When hcp Pt [P63/mmc] is calculated with r2SCAN, the cell volume per atom is 15.4 A^3/atom. Experimentally, Pt (Fm-3m) has a volume of 15.09 Å³/atom (diffraction).

When TiNbO4 [R-3m] is calculated with SevenNet-0 (machine-learned potential), the cell volume per atom is 10.0 A^3/atom.

We ran MACE-MPA-0 (machine-learned potential) on SiSn [No. 225] (+0.75% biaxial strain parallel to (001)) and found that its cell volume per atom is 22.5 A^3/atom.

We ran PBEsol on Bi2LuAlO6 [P4/mmm] and found that its cell volume per atom is 12.8 A^3/atom.

We ran PBE on YLuGa₂O₆ [No. 121] (under an applied pressure of 10 GPa) and found that its cell volume per atom is 10.6 A^3/atom.

When HgCdSTe [No. 160] is calculated with PBE, the cell volume per atom is 31.4 A^3/atom.

We ran PET-OMAD-S (machine-learned potential) on NbNiSi [No. 216] (under an applied pressure of 6 GPa) and found that its cell volume per atom is 14.3 A^3/atom.

When Sr₂CaHf₂O₇ [No. 107] (under an applied pressure of 4.5 GPa) is calculated with PET-MAD-S 1.6 (machine-learned potential), the cell volume per atom is 14.0 A^3/atom.

We ran SevenNet-l3i5 (machine-learned potential) on Pd₂Au [No. 194] (under an applied pressure of 6 GPa) and found that its cell volume per atom is 16.1 A^3/atom.

When NiPd₂In [No. 216] is calculated with PBE+D2, the cell volume per atom is 15.3 A^3/atom.

We ran PBEsol on HfTi₃Si₄ [No. 6] (-1.5% biaxial strain parallel to (001)) and found that its cell volume per atom is 14.9 A^3/atom.

We ran r2SCAN on Sn2Si5Ge7 [Imm2] (Imm2 order with 29% unlike pairs) and found that its cell volume per atom is 23.2 A^3/atom.